Simulation summary

[GFN1-xTB (tight binding)] In5P2As3 (Cm), at 3 GPa (remark: without LO-TO splitting): highest phonon wavenumber at q = 0 (without LO–TO splitting) = 363 cm^-1
[r²SCAN+rVV10] MgScPtRh (F-43m): theoretical VBM–CBM gap = 0.00 eV
[TPSS] HfZrMoAu (P4mm): density of states within about 0.2 eV of the Fermi energy = 0.758 states/eV per atom, ⟨v_F⟩ = 4.113 10⁵ m/s
[PET-MAD-S 1.6 (machine-learned potential)] BeAg2GeS4 (I-4): shear modulus (VRH average) = 22.15 GPa, Young's modulus (Voigt–Reuss–Hill average) = 59.57 GPa, elastic tensor component C11 = 90.25 GPa, elastic tensor component C12 = 55.25 GPa, elastic tensor component C13 = 53.22 GPa, elastic tensor component C33 = 75.22 GPa
[SevenNet-0 (machine-learned potential)] Sr3Y4O9 (R3) (remark: without LO-TO splitting): highest phonon wavenumber at q = 0 (without LO–TO splitting) = 619 cm^-1
[DFT (r2SCAN)] RbIrS2 (R-3m): D_calc = 5.694 g/cm³, average nearest-neighbor distance = 2.581 Å, lattice parameter a = 3.696 Å, length of lattice vector c = 25.27 Å, mean radius of the first coordination shell around the rubidium site = 3.087 Å
[DFT (PBEsol)] Hf3Ru2Cu (P4/mmm): E_form = -0.54 eV/atom
[BEEF-vdW] PbAu2ZnGa (P3m1): V/N = 23.9 Å^3/atom
[PET-MAD-S 1.6 (machine-learned potential)] ZrMoC2 (P63/mmc): V/N = 11.4 Å^3/atom
[SevenNet-l3i5 (machine-learned potential)] Na3In2GaO6 (C2/m): wavenumber of the lowest-lying optical phonon at the Brillouin zone centre (negative if imaginary) = 73.25 cm^-1
[DFT (PBEsol)] Ga2Te3 (Cc): shear modulus (VRH average) = 17.91 GPa, Young's modulus (Voigt–Reuss–Hill average) = 44.13 GPa, ν_H = 0.232, polycrystalline longitudinal sound velocity = 3.010 km/s, polycrystalline shear wave velocity = 1.779 km/s
[PET-OMat-S (machine-learned potential)] Pt8AgAu (P2/m): bulk modulus B_0 = 213 GPa
[DFT (PBEsol)] NaZnP (P63/mmc) (remark: without LO-TO splitting): highest phonon wavenumber at q = 0 (without LO–TO splitting) = 346 cm^-1
[DFT (r2SCAN)] Fr2AgAsCl6 (Fm-3m), -2.4% (001) biaxial strain: V/N = 28.3 Å^3/atom
[hybrid DFT (HSE06)] Mg2RuGa3 (R-3m) (remark: doubtful: it includes the strain energy of another functional's geometry): E_form = -0.36 eV/atom
[hybrid DFT (HSE06)] MgCd2WO6 (R3): wavenumber of the lowest-lying optical phonon at the Brillouin zone centre (negative if imaginary) = 51.95 cm^-1
[SG4] PtAl3 (P-3m1): density of states within about 0.2 eV of the Fermi energy = 0.354 states/eV per atom, ⟨v_F⟩ = 7.152 10⁵ m/s, polarization-averaged intraband plasma energy = 6.878 eV, ab-plane unscreened plasma frequency = 7.050 eV, orientationally averaged ρλ figure of merit = 9.762 10⁻¹⁶ Ω m², ρλ figure of merit for basal-plane transport = 9.771 10⁻¹⁶ Ω m²
[DFT (PBEsol)] Al2B4As5P (Cm) (remark: doubtful: it relaxed to a cell whose proportions differ from the given one's by over 8%): E_form = 0.00 eV/atom
[DFT-LDA] WMo5C6 (P-6m2): density of states within about 0.4 eV of the Fermi energy = 0.220 states/eV per atom
[hybrid DFT (HSE06)] Mg2SnGeAs3P (P1) (remark: doubtful: it includes the strain energy of another functional's geometry): energy of mixing ΔE_mix (reference states: Mg2SnGeP4 and Mg2SnGeAs4, both in space group I-4) = 2.100 meV/atom
[DFT (r2SCAN)] RuCd2 (I4/mcm), on the lattice of RuSn2: ρλ figure of merit for basal-plane transport = 10.19 10⁻¹⁶ Ω m², c-axis resistivity–mean free path product = 13.82 10⁻¹⁶ Ω m²
[DFT (PBEsol)] B19 MoRh, [010] axis strained by +2.4%, remaining dimensions unchanged (remark: without LO-TO splitting): highest phonon wavenumber at q = 0 (without LO–TO splitting) = 215 cm^-1
[hybrid DFT (HSE06)] Ti5Pb (Cmmm): density of states within about 0.2 eV of the Fermi energy = 0.665 states/eV per atom
[DFT (PBEsol)] LaCoGe (P4/nmm) (remark: doubtful: it relaxed to a cell whose proportions differ from the given one's by over 8%): V/N = 19.8 Å^3/atom [measured: volume = 20.60 Å³/atom (diffraction)]